## Y2InGaO6 (P-6m2), at 3 GPa
HSE06@PBE results
calculated band gap Eg: 3.79 eV

## InAlO3 (R3)
MS2 results
calculated band gap Eg: 2.90 eV

## Al₂In₃P₃As₂ (Cm, monoclinic), (001) in-plane biaxial strain of +1.5%
DFT-PBE results
calculated band gap Eg: 0.89 eV

## Hf6GaPb (Pm-3)
DFT-PBE results
calculated band gap Eg: 0.00 eV

## In2PSb (P3m1), at 3 GPa
MS2 results
calculated band gap Eg: 0.00 eV

## Ga₂SbAs (P-4m2, tetragonal)
DFT-PBE results
calculated band gap Eg: 0.00 eV
experimental value: GaAs0.5Sb0.5 (alloy, F-43m): band gap 0.81 eV

## Cd2SeTe (Pmn21)
PBEsol+D3 results
calculated band gap Eg: 0.52 eV

## Ga2Al2As3Bi (Pm), +1% uniaxial strain along [100]
RPBE results
calculated band gap Eg: 0.00 eV

## GeZrO3 (Amm2), on the lattice of GeSnO3
HSE06@PBE results
calculated band gap Eg: 3.49 eV

## PtMo₃S₈ (P-6m2, hexagonal)
r2SCAN+rVV10 results
calculated band gap Eg: 0.00 eV

## niobium phosphide (I4₁md, tetragonal), [110] axis strained uniaxially by -1.6%
DFT-PBE results
calculated band gap Eg: 0.00 eV
experimental value: unstrained NbP (non-centrosymmetric tetragonal, I41md): band gap 0 eV (metallic, no gap)

## silica (I-4m2, tetragonal), (100) in-plane biaxial strain of +0.75%
WC results
calculated band gap Eg: 6.46 eV
experimental value: unstrained SiO2 (phase not stated): band gap 9.0 eV (indirect)

## Nb2CN (Pm), -3% biaxial strain in the (100) plane
optB86b-vdW results
calculated band gap Eg: 0.00 eV

## MoWO₄ (P-6m2, hexagonal), uniaxial [1-100] strain of +1%, laterally clamped
GW (G0W0@PBEsol) results
calculated band gap Eg: 1.14 eV

## Al₂Ga₄InYN₈ (Pm, monoclinic), [100] axis strained uniaxially by -1.2%
DFT-PBEsol results
calculated band gap Eg: 1.48 eV

## PbGeO₂ (Cm, monoclinic)
HSE06@PBE results
calculated band gap Eg: 2.29 eV